Simulation summary

Compound	Space group	System	expt.	Functional	Remark	Atomic volume [A^3/atom]
orthorhombic Ni₆CoMn	Pmm2	+4.5% uniaxial strain along [001]	-	PET-OMat-S (machine-learned potential)	-	11.3
trigonal MoWSTe₃	P3m1	-	-	rev-vdW-DF2	-	23.3
trigonal AlTaTiC	P-3m1	-	-	GGA-PBEsol	-	13.9
tetragonal Fe₃Co	P4/mmm	-	-	PET-OMat-S (machine-learned potential)	-	11.5
cubic SnAgCu₂	Fm-3m	-	-	r²SCAN	doubtful	15.7
tetragonal InAg	P4/mmm	-	-	PET-OMat-S (machine-learned potential)	-	21.0
Sm2Mn2Fe13Al2	C2/m	-	-	GGA-PBE	-	13.5
alpha-Ti	P6₃/mmc	-	volume 17.64 Å³/atom (diffraction)	r²SCAN	-	17.3
tetragonal Nb₂SrLi₂O₇	I4/mmm	+1.5% uniaxial strain along [001]	unstrained Nb2SrLi2O7 (I4/mmm): volume 11.76 Å³/atom (diffraction)	GGA-PBE	-	12.2
MgCd2O3	P3m1	-	-	PET-OMat-S (machine-learned potential)	-	15.5
rhombohedral Ta₅CN₄	R-3m	at 3 GPa	-	r²SCAN	-	10.7
trigonal Be₂MgP₂	P-3m1	-0.8% uniaxial strain along [11-20]	-	CHGNet 0.3.0+D3(BJ) (machine-learned potential)	-	13.7
monoclinic Zn₂GeSiN₄	P2₁	-	-	PET-OMat-S (machine-learned potential)	-	11.1
tetragonal Cu₃Pt	P4/mmm	-	-	DFT-LDA	-	12.0
B6AsSb5	Cm	-	-	MACE-MPA-0 (machine-learned potential)	-	17.8
pyrite-type PdSe₂	-	+0.8% biaxial strain in the (111) plane	unstrained PdSe2 (Pbca): volume 21.20 Å³/atom (diffraction)	GGA-PBE	-	20.7